{"formula": "2H graphite (C)", "case": "under +2.4% shear between [11-20] and [0001]", "xc": "r2SCAN", "computed band gap [eV]": 0.00, "experimental value": "unstrained C (graphite, P63/mmc): band gap = 0.0 eV (0 K)"}
{"formula": "Ti2CGe MAX phase", "sg": "P63/mmc", "xc": "WC", "computed band gap [eV]": 0.00, "experimental value": "band gap = 0 eV (a metal, no gap)"}
{"formula": "tetragonal SrMg2Bi2", "sg": "I4/mmm", "case": "under biaxial strain of +2% in the (001) plane", "xc": "QSGW", "remark": "doubtful: the step to a band edge, which was taken from another method's bands, may not hold here", "computed band gap [eV]": 0.28}
{"formula": "cubic Li2AgSn", "sg": "Fm-3m", "xc": "r2SCAN", "computed band gap [eV]": 0.00}
{"formula": "TaTiGe", "sg": "I4/mmm", "xc": "MS-PBEl", "computed band gap [eV]": 0.00}
{"formula": "tetragonal Cs2Mg2AsSb", "sg": "P4mm", "xc": "HSE06", "computed band gap [eV]": 1.54}
{"formula": "rhombohedral BaPtGa2", "sg": "R-3m", "xc": "HSE12s", "computed band gap [eV]": 0.00}
{"formula": "CoNi3Si8", "sg": "Pm-3m", "case": "-2.25% uniaxial strain along [110], other dimensions held", "xc": "PBEsol", "computed band gap [eV]": 0.00}